formula & space group & case & method & remark & result & lab value \\
\hline
AgSbO$_{2}$ & No. 26 & - & DFT-PBE & - & V/N 15.5 Å³/atom & - \\
SnSrHf2O6 & Amm2 & - & DFT (LDA) & - & softest optical mode frequency at q = 0 (negative if unstable) -96.49 cm-1 & - \\
ScAlN$_{2}$ & No. 156 & at 20 GPa & DFT (r2SCAN) & without LO-TO splitting & top zone-centre optical mode 765 cm-1 & - \\
LiZnNbO4 & P4122 & - & SevenNet-0 (machine-learned potential) & - & V/N 11.6 Å³/atom & volume 11.07 Å³/atom (293 K, diffraction) \\
V$_{2}$ZrSnH$_{2}$ & No. 25 & - & DFT-PBEsol & - & ΔH$_{f}$ -0.19 eV per atom & - \\
GaScN2 & P-3m1 & - & DFT-PBEsol & - & energy relative to the ordered P3m1 structure -3.376 meV/atom & - \\
Hg$_{2}$SSe & No. 115 & +1% uniaxial strain along [001] & Stillinger-Weber (force field) & - & softest optical mode frequency at q = 0 (negative if unstable) 69.77 cm-1 & - \\
GaFeO$_{3}$ & No. 221 & - & DFT-PBE & - & V/N 10.4 Å³/atom & - \\
Ga$_{5}$AlP$_{6}$ & No. 8 & +0.75% shear strain between [001] and [010] & HSE06@PBE & - & calculated band-gap energy 2.29 eV & - \\
brannerite-type thorium titanate & - & +3% uniaxial strain along [001] & SevenNet-l3i5 (machine-learned potential) & - & V/N 13.4 Å³/atom & unstrained ThTi2O6 (C2/m): volume 12.84 Å³/atom (diffraction) \\
Nb$_{2}$CoCuSn$_{2}$ & No. 156 & +4.5% uniaxial strain along [1-100], other dimensions held & PET-OMat-S (machine-learned potential) & - & energy difference ΔE with respect to the unstrained lattice 20.47 meV/atom; uniaxial normal stress (compression negative) 7.887 GPa & - \\
NbZrTi$_{2}$O$_{8}$ & No. 115 & - & optB88-vdW & - & total magnetic moment per atom 0.07 Bohr magnetons per atom & - \\
Sn3N4 & P31c & - & DFT (r2SCAN) & - & V/N 16.9 Å³/atom & - \\
hafnium silicate & No. 65 & at 5 GPa & GLLB-SC & - & m$_{h}$* (harmonic average over directions) 2.046 m_0 & - \\
Ge$_{3}$Si$_{7}$ & No. 160 & +3% biaxial strain in the (0001) plane & Tersoff (force field) & - & energy difference ΔE with respect to the unstrained lattice 22.90 meV/atom; mean biaxial stress (tension positive) 5.638 GPa & - \\
CdZnS$_{2}$ & No. 115 & - & CHGNet 0.3.0 (machine-learned potential) & without LO-TO splitting & top zone-centre optical mode 264 cm-1 & - \\